1. CdHg6Te7 (cadmium mercury telluride) (No. 8), Bi replacing Te (Bi_Te) (site 2 of 7), 1/21 substitution: r2SCAN meta-GGA energy of substitution 1.4 eV
2. MnNiSn intermetallic (No. 216), (110) face, 10.2-Å-thick slab: HSE06 hybrid DFT DOS near E_F (about ±0.2 eV) 0.404 states/eV per atom, largest local spin magnetic moment μ_spin 4.350 μB
3. TlFeS2 (C2/m), (100) surface, 5.0 Å film: mBEEF DOS near E_F (about ±0.2 eV) 0.276 states/eV per atom, spin polarisation in the vicinity of the Fermi level 98.30 %, largest local spin magnetic moment μ_spin 2.603 μB
4. Na5AuBr4 (sodium gold bromide) (No. 12): HSE06 hybrid DFT cell volume per atom 27 Å³ per atom
5. FeCoHfSi2 (iron cobalt hafnium silicide) (No. 119), (100) face, 7.5-Å-thick slab: HISS (remark: doubtful: it includes the strain energy of another functional's geometry) γ_surf 3.1 J/m²
6. Y3PdAl3Si2, (10-10) film, about 12 Å thick (on the ordered crystal's own axes): HISS work function Φ 2.9 eV
7. NbPdZn2 intermetallic (No. 123), (110) face, 6.1-Å-thick slab: r2SCAN meta-GGA (remark: doubtful) DOS near E_F (about ±0.2 eV) 0.753 states/eV per atom
8. CoNi2Cu intermetallic (No. 123), neutral missing Co atom (V_Co), supercell of 32 atoms: DFT (PBEsol) DOS near E_F (about ±0.4 eV) 1.057 states/eV per atom, spin polarisation in the vicinity of the Fermi level -54.17 %, net spin magnetisation per cell 20.33 μB, largest local spin magnetic moment μ_spin 1.754 μB
9. Ba2MnS3 (Pnma): HSE06 hybrid DFT (remark: not the ground state) computed largest eigenvalue gap in the neighborhood of the Fermi level 2.587 eV, computed HOMO-LUMO gap 2.587 eV, largest local spin magnetic moment μ_spin 4.419 μB [observed: ordered moment 3.38 μB (orthorhombic Pnma, single crystal, for Mn, 4 K, single-crystal neutron diffraction)]
10. WMoSSe3 (Pmm2), Cl substituting for S, 1 in 8: DFT (PBEsol) (remark: doubtful) net spin magnetisation per cell 0.000 μB, largest local spin magnetic moment μ_spin 0.000 μB
11. IrCo2Ni intermetallic (No. 119), neutral missing Ni atom (V_Ni), supercell size: 32 atoms, reference: pure elements: r2SCAN+rVV10 (remark: doubtful: it includes the strain energy of another functional's geometry) defect formation energy 2.0 eV
12. SrS2O6 (R3), sheet, 4 layers: PBEsol+D3(BJ) (remark: doubtful: the cells may differ in a second way, such as a distortion that only some of them made, so their differences needn't come from the stated change) computed lowest direct bandgap 5.694 eV